{"compound": "Li2SnGeS4", "space_group": "I-42m", "method": "DFT (r2SCAN)", "V/N [Å^3/atom]": 20.5}
{"compound": "zinc-blende CdTe", "space_group": "F-43m", "method": "hybrid DFT (HSE06)", "V/N [Å^3/atom]": 35.5, "lab value": "volume 34.01 Å³/atom (diffraction)"}
{"compound": "BaSb2O6 (barium antimonate)", "space_group": "P-31m, trigonal", "method": "DFT (r2SCAN)", "V/N [Å^3/atom]": 15.8, "lab value": "volume 15.59 Å³/atom (294 K, diffraction)"}
{"compound": "Lu2CdS4", "space_group": "Fd-3m, cubic", "method": "DFT (r2SCAN)", "V/N [Å^3/atom]": 24.3, "lab value": "volume 23.41 Å³/atom (diffraction)"}
{"compound": "Zr4AlN2", "space_group": "P63/mmc, hexagonal", "method": "DFT (r2SCAN)", "V/N [Å^3/atom]": 16.4}
{"compound": "Nb4SiC3", "space_group": "P63/mmc", "method": "DFT (r2SCAN)", "V/N [Å^3/atom]": 12.6}
{"compound": "MnGa2S4 (manganese thiogallate)", "space_group": "I-4, tetragonal", "method": "DFT (r2SCAN)", "V/N [Å^3/atom]": 21.9, "lab value": "MnGa2S4 (C2/c): volume 20.77 Å³/atom (diffraction)"}
{"compound": "Li2SnN2", "space_group": "P-3m1, trigonal", "method": "DFT (r2SCAN)", "V/N [Å^3/atom]": 10.0}
{"compound": "Zn2In2S5", "space_group": "R3m, rhombohedral", "method": "r²SCAN+rVV10", "V/N [Å^3/atom]": 21.8, "lab value": "volume 22.00 Å³/atom (diffraction)"}
{"compound": "α-La2W2O9", "method": "hybrid DFT (HSE06)", "V/N [Å^3/atom]": 13.6, "lab value": "volume 13.37 Å³/atom (293 K, diffraction)"}
{"compound": "ThPd5Ag2", "space_group": "I4/mmm, tetragonal", "method": "r²SCAN+rVV10", "V/N [Å^3/atom]": 16.9}
{"compound": "As2TeSe2", "space_group": "C2/m, monoclinic", "method": "rev-vdW-DF2", "V/N [Å^3/atom]": 25.7}
{"compound": "Ca2RuH6", "space_group": "Fm-3m", "method": "DFT (r2SCAN)", "V/N [Å^3/atom]": 10.3}
{"compound": "Pr2AgSi3", "space_group": "P6/mmm", "method": "DFT (r2SCAN)", "V/N [Å^3/atom]": 21.9}
{"compound": "YSb3Se6", "space_group": "P21/m, monoclinic", "method": "r²SCAN+rVV10", "V/N [Å^3/atom]": 27.7}
{"compound": "PdVO3", "space_group": "P-1, triclinic", "method": "r²SCAN+U", "V/N [Å^3/atom]": 11.4}
{"compound": "NbMo4", "space_group": "R-3m, rhombohedral", "method": "DFT (r2SCAN)", "V/N [Å^3/atom]": 16.0}
{"compound": "EuMnSbF", "space_group": "P4/nmm, tetragonal", "method": "DFT (r2SCAN)", "V/N [Å^3/atom]": 21.4, "lab value": "volume 21.93 Å³/atom (293 K, diffraction)"}
{"compound": "BaCu2O3", "space_group": "Cmmm", "method": "r²SCAN+U", "V/N [Å^3/atom]": 14.9}
{"compound": "MgGa2SiN4", "space_group": "I-42m, tetragonal", "method": "r²SCAN+rVV10", "V/N [Å^3/atom]": 10.9}
{"compound": "CaIn2F8", "space_group": "P21/c, monoclinic", "method": "optB86b-vdW", "V/N [Å^3/atom]": 14.9}
{"compound": "RbAgCl4", "space_group": "C2/c, monoclinic", "method": "r²SCAN+rVV10", "V/N [Å^3/atom]": 27.8}
{"compound": "Fe13Sn2", "space_group": "P-1, triclinic", "method": "DFT (r2SCAN)", "V/N [Å^3/atom]": 12.9}
{"compound": "POBr3 (phosphoryl bromide)", "space_group": "Pnma, orthorhombic", "method": "HSE06+D3", "V/N [Å^3/atom]": 27.3, "lab value": "volume 29.13 Å³/atom (diffraction)"}
{"compound": "As2Se2S", "space_group": "C2/m, monoclinic", "method": "r²SCAN+rVV10", "V/N [Å^3/atom]": 23.7}
{"compound": "Rb2Te2", "space_group": "P-62m, hexagonal", "method": "DFT (r2SCAN)", "V/N [Å^3/atom]": 48.3}
{"compound": "YS2 (yttrium disulfide)", "space_group": "Immm, orthorhombic", "method": "DFT (r2SCAN)", "V/N [Å^3/atom]": 22.7}
{"compound": "MgCoF6", "space_group": "R-3, rhombohedral", "method": "r²SCAN+U", "V/N [Å^3/atom]": 11.2}
{"compound": "AlTi2O5", "space_group": "Cmcm, orthorhombic", "system": "treated as non-magnetic", "method": "DFT (r2SCAN)", "V/N [Å^3/atom]": 10.8}
{"compound": "HfVP", "space_group": "P-62m", "method": "DFT (r2SCAN)", "V/N [Å^3/atom]": 15.1}
{"compound": "Cs2SnSe3", "space_group": "C2/m, monoclinic", "method": "r²SCAN+rVV10", "V/N [Å^3/atom]": 39.4, "lab value": "volume 41.20 Å³/atom (diffraction)"}
{"compound": "Pb3TiO5", "space_group": "P21, monoclinic", "method": "r²SCANh", "V/N [Å^3/atom]": 18.0}